hexagonal molybdenum phosphide (MoP) (P-6m2), (11-20) face, 6.4 Å slab
functional: WC
E_vac − E_F: 4.60 eV

rhombohedral FeGaCl6 (R3), 2D sheet, 2 monolayers
functional: rev-vdW-DF2
remark: doubtful: the run may have ended in a false, metastable or unconverged electronic or spin state
E_vac − E_F: 6.39 eV

CoCuSi2, (010)-cut slab, approximately 11 Å thick, indexed in the ordered unit cell, with Ag on the outermost Cu sites
functional: rev-vdW-DF2
E_vac − E_F: 3.93 eV

RuNiSi2, (110)-cut slab, approximately 8 Å thick, with V on the outermost Ru sites
functional: r2SCAN+rVV10
E_vac − E_F: 4.53 eV

WMoTe4, 2D sheet
functional: optB88-vdW
E_vac − E_F: 4.74 eV

rhombohedral TaW3 (R-3m), (0001) face, 3.7 Å slab
functional: DFT-r2SCAN
E_vac − E_F: 4.11 eV

tin diselenide (SnSe2), point defect Bi_Sn in a sheet, 25% Bi doping
functional: DFT-r2SCAN
E_vac − E_F: 5.88 eV

tetragonal LaCoSi (P4/nmm), (100) face, 6.1 Å slab
functional: DFT-PBE
E_vac − E_F: 2.91 eV
experiment: LaCoSi (P4/nmm): work function = 2.7 eV

alpha-Ti (P63/mmc), (11-20) surface, 8.8 Å film
functional: WC
E_vac − E_F: 3.29 eV
experiment: Ti (P63/mmc): work function = 4.3 eV (approximate value)

tetragonal In2BAlN4 (I-4), (100) face, 6.8 Å slab
functional: revPBE+D3(BJ)
remark: doubtful
E_vac − E_F: 4.78 eV

orthorhombic VCoSi (Pnma), (010) face, 3.5 Å slab
functional: DFT-PBE
E_vac − E_F: 4.65 eV

TaWS4, point defect Cl_S (next to 1 Ta and 2 W) in a sheet, 6.25% Cl doping
functional: DFT-PBE
remark: doubtful
E_vac − E_F: 5.72 eV

tin antimonide (SnSb), (100)-cut slab, approximately 9 Å thick, with Ge on the outermost Sn sites
functional: DFT (LDA)
E_vac − E_F: 4.54 eV

orthorhombic CoNiGeSi (Pmc2_1), (010) face, 17.2 Å slab
functional: DFT-PBE
E_vac − E_F: 4.45 eV

HfGe2 (Cmcm), (001) surface, 9.4 Å film
functional: DFT-PBEsol
E_vac − E_F: 4.29 eV

bismuth telluride (Bi2Te3), point defect V_Bi^× in a sheet, supercell size: 35 atoms
functional: DFT-PBE
remark: doubtful
E_vac − E_F: 5.25 eV